KRbAg2O4 in Amm2 (at 2.5 GPa) was studied in AM05, where its average volume per atom equals 18 Å3/atom. Within HSE06, GeSi7Ta2W2 in I4mm is found to have an average volume per atom of 14 Å3/atom. AgAs2In3Te2 in P-4m2 was studied in HSE12, where its calculated lowest direct band-gap energy E_dir equals 0.704 eV. Within HSE06, Au2Al2SSe3 in C2 is found to have a calculated lowest direct band-gap energy E_dir of 3.026 eV. spinel Ga2O4Zn was studied in PBEsol, where its mean κ_lat (T = 300 K) equals 23.05 W/m-K and its direction-averaged lattice contribution to the thermal conductivity at 300 K with every element isotopically pure equals 23.41 W/m-K. As measured, Ga2O4Zn (Fd-3m) has a thermal conductivity of 22.1 W/(m K) (spinel, single crystal, 298 K). Ti3Ru in Immm was studied in rVV10, where its enthalpy of formation equals -0.4 eV/atom. Hg2Zn3S5 in R3m (+2% uniaxial strain along [11-20]) was studied in LDA, where its energy relative to the unstrained structure equals 1.730 meV atom⁻¹ and its σ (uniaxial, tension positive) equals 1.313 GPa. Within r²SCAN, BiK2LaSe4 in P2/m is found to have a density of 4.886 g/cm^3, a nearest-neighbor distance averaged over all atoms of 3.075 Å, an a-axis length of 7.551 Å, a lattice parameter b of 4.367 Å, a c lattice constant of 8.051 Å and a β (conventional cell) of 108.3 degrees. Within PBEsol, Al3Cu in P2/c is found to have a total EPC strength λ of 0.397 and an electronic mean free path at T = 300 K of 14.25 nm. Co2NiSn4 in R-3m (same cell size and shape as Co2AgSn4) was studied in PBEsol, where its frequency of the lowest Γ-point optical mode (negative values denote imaginary frequencies) equals 81.92 cm-1. NbRu3 in Pmm2 was studied in HSE06 (remark: doubtful: it includes the strain energy of another functional's geometry), where its E − E(P63/mmc) equals 78.54 meV atom⁻¹. Within r²SCAN, ordered MgSe0.5Te0.5 in R-3m (uniaxial strain ∥ [1-100]: +1%) is found to have an average volume per atom of 23 Å3/atom. Within GW (G0W0 from PBE), LaSeCl in F-43m (remark: doubtful: the result may have an error that comes from the set-up or the analysis) is found to have a lowest photon energy hν with α ≥ 10 μm⁻¹ of 5.586 eV, a reflectance (589 nm) of 13.42 %, a RI at 589 nm of 2.156, a RI at 193 nm of 2.466 and an imaginary part of the refractive index at 193 nm of 1.315. InIr2Y2 in Immm (biaxially strained by +1.5% in the (100) plane) was studied in LDA, where its calculated E_gap equals 0.0 eV. stishovite (O2Si) was studied in PBEsol, where its average volume per atom equals 8 Å3/atom. In experiments on O2Si (P42/mnm), the volume is 7.77 Å³/atom (300 K, diffraction). Al2B in P-3m1 was studied in HSE06, where its calculated E_gap equals 0.0 eV.